First-principles data

compound; space group; case; functional; remark; result; experiment
Ca3PbF8; P4/mmm; neutral F interstitial (F(i)), periodic cell with 24 atoms; PBE; -; largest local magnetic moment (spin contribution) 0.173 Bohr magnetons; -
Ta2CuAl; Pmmm; -; PBE; -; cell volume per atom 15.9 Å³/atom; -
Ta2AsP; P-6m2; (11-20)-oriented surface, film 6.6 angstroms in thickness; r²SCAN; -; surface energy 2.30 J/m2; -
rutile-type SiO2; -; (100)-oriented surface, film 16.9 angstroms in thickness; PBE0@PBE; -; CBM depth below vacuum 3.04 eV; SiO2 (phase not stated): electron affinity 0.9 eV
ZnTe; I-4m2; neutral Zn vacancy (V(Zn)), +1.5% biaxial strain in the (001) plane, 32-atom supercell; PBEsol; -; "calculated widest band gap in the vicinity of the Fermi level 1.149 eV; calculated electronic gap between occupied and empty levels 0.000 eV"; undoped ZnTe (F-43m): band gap 2.26 eV
wolframite-type ScTaO4; -; -; PBEsol0; -; calculated E_gap 6.34 eV; -
Ca2CuO2Cl2; I4/mmm; (100)-oriented surface, film 5.7 angstroms in thickness; r²SCAN; doubtful; D(E) averaged from about 0.2 eV below to about 0.2 eV above EF 0.236 states/eV per atom; -
rock-salt CaO; Fm-3m; -; r²SCAN; doubtful: it includes the strain energy of another functional's geometry; formation energy from the elements -3.24 eV atom⁻¹; formation enthalpy -634.9 kJ/mol (cubic, 298 K)
CdI2-type PtSe2; -; P on the Se site (P(Se)), 1 of 18 replaced; GFN1-xTB (tight binding); -; D(E) averaged from about 0.4 eV below to about 0.4 eV above EF 0.343 states/eV per atom; -
osbornite (TiN); -; (001)-oriented surface, film 6.3 angstroms in thickness; MACE-MPA-0 (machine-learned potential); -; surface energy 1.33 J/m2; -
LiH; Fm-3m; neutral Li vacancy (V(Li)), 54-atom cell, Li-rich growth conditions; PBE; -; formation enthalpy 3.11 eV; -
Sc2TaNbO8; Cm; -; RPBE; -; mh* (harmonic average over directions) 7.248 m_0; -